Simulation summary

* Cu2CoAl4 (P4/mmm): DFT-HSE06 density of states within about 0.2 eV of the Fermi energy 0.289 states/eV per atom, shear modulus (VRH average) 67.60 GPa, E_VRH 172.4 GPa, elastic tensor component C11 246.2 GPa, elastic tensor component C12 39.33 GPa, elastic tensor component C13 94.26 GPa
* BaAu3Ni2 (P6/mmm, No. 191): DFT-HSE06 shear modulus (VRH average) 42.35 GPa, E_VRH 111.6 GPa, elastic tensor component C11 144.2 GPa, elastic tensor component C12 75.98 GPa, elastic tensor component C13 76.05 GPa, elastic tensor component C33 177.7 GPa
* La4PtSe3 (Cmmm), -1% uniaxial strain along [010]: DFT-r2SCAN atomic volume 28 A^3/atom
* Y3Co3Ge (Cmcm): MACE-MPA-0 (machine-learned potential) shear modulus (VRH average) 36.29 GPa, E_VRH 95.53 GPa, isotropic Poisson ratio (VRH) 0.316, polycrystalline P-wave velocity 4.554 km/s, transverse acoustic velocity vT in polycrystalline form 2.361 km/s, θD from the mean sound velocity 295.9 K
* Au3Cu (Pmmn, No. 59): HSE12s calculated band gap 0.0 eV; vs expt.: Au3Cu (ordered L1_2, Pm-3m): band gap = 0 eV (metallic, no gap)
* Ca2MgAuN (P4/mmm): DFT (LDA) formation energy per atom -1.0 eV atom⁻¹
* NaHg (R-3m, No. 166), pressure: 4 GPa: LAK density of states within about 0.4 eV of the Fermi energy 0.364 states/eV per atom
* double perovskite Ba2ScTaO6 (Fm-3m): TM atomic volume 14 A^3/atom
* Au3Ag4Zn2In3 (P3m1): DFT-r2SCAN formation energy per atom 0.0 eV atom⁻¹
* TiTaSi (I4/mmm, No. 139): DFT-PBEsol density of states within about 0.2 eV of the Fermi energy 0.530 states/eV per atom
* V2Ti2O7 (Fd-3m, No. 227): DFT-HSE06 (remark: doubtful: two programs disagree under PBEsol) largest on-site spin moment 1.928 μ_B
* TaNi2B4 (Immm, No. 71), pressure: 4.5 GPa: SOGGA density of states within about 0.2 eV of the Fermi energy 0.383 states/eV per atom
* BaSbAs (P2_1/m, No. 11), -0.5% [001] uniaxial strain: OFR2 (remark: doubtful) density of states within about 0.2 eV of the Fermi energy 0.317 states/eV per atom
* VCu5 (Cmmm, No. 65): DFT-r2SCAN calculated density 8.380 g/cc, average distance from each atom to its closest neighbor 2.535 Å, length of lattice vector a 3.730 Å, lattice parameter b 10.67 Å, lattice constant c 3.671 Å, average distance from the Cu site to its 12 nearest neighbors 2.580 Å
* In3GaAs2Sb2 (Pm): DFT-PBEsol density of states within about 0.2 eV of the Fermi energy 0.076 states/eV per atom
* FeAu5 (C2/m, No. 12): PET-OMat-S (machine-learned potential) formation energy per atom 0.1 eV atom⁻¹
* Sn2LaTaO6 (R-3, No. 148): DFT-HSE06 atomic volume 15 A^3/atom
* TaNbN2 (Cm, No. 8), pressure: 6 GPa: MACE-MPA-0 (machine-learned potential) atomic volume 12 A^3/atom
* Pd2AuTl (P4_2/mmc, No. 131): DFT (LDA) (remark: doubtful: it includes the strain energy of another functional's geometry) formation energy per atom -0.1 eV atom⁻¹
* In2Ga3P5 (Imm2, No. 44), (100) in-plane biaxial strain of +1.6%, no out-of-plane cell relaxation: r2SCAN+D4 hole conductivity effective mass (directional harmonic mean) 0.230 m₀, E_strain 6.836 meV atom⁻¹, average in-plane stress (tensile positive) 2.993 GPa
* TaTiCo2 (Pmmm), Pmmm order: SOGGA (remark: doubtful) atomic volume 13 A^3/atom
* ZrTi2Pt2NiGe3 (Imm2, No. 44): DFT-r2SCAN relative energy vs. Cm ordering -6.046 meV atom⁻¹
* ZrMn2Zn3 (P4/mmm, No. 123), biaxial ε∥ = -3%, (001) plane: N12 atomic volume 14 A^3/atom
* CoNi5Si6 (Pmm2, No. 25): DFT-HSE06 atomic volume 11 A^3/atom
* Pb3O4 (Pbam, No. 55), -0.5% [100] uniaxial strain: DFT-HSE06 longest O–X distance (X = first-shell neighbor) 2.506 Å
* PbAg2C2O6 (P-3, No. 147), at the lattice parameters of CaAg2C2O6: mBEEF hole conductivity effective mass (directional harmonic mean) 3.996 m₀
* TiTaIrRu5 (Pmm2), on the lattice of TiTaIrCo5: DFT-PBEsol θD from the mean sound velocity 561.5 K
* NbRuCoPt (Pmmm, No. 47), (001) in-plane biaxial strain of +3%, no out-of-plane cell relaxation: PET-OMat-S (machine-learned potential) E_strain 39.55 meV atom⁻¹, average in-plane stress (tensile positive) 13.72 GPa
* PdCo3Au3In5 (P3m1, No. 156): DFT (LDA) atomic volume 18 A^3/atom
* Hf5C4N (R-3m, No. 166): DFT-r2SCAN atomic volume 12 A^3/atom
* B20 CrGe (P213): DFT-PBEsol length of lattice vector a 4.700 Å, calculated density 7.971 g/cc, average distance from each atom to its closest neighbor 2.379 Å, shortest bond length from Ge to its first coordination sphere 2.379 Å, longest Ge–X distance (X = first-shell neighbor) 2.905 Å; vs expt.: a = 4.798 Å
* HfMn2P2 (I4/mmm, No. 139): BLYP atomic volume 14 A^3/atom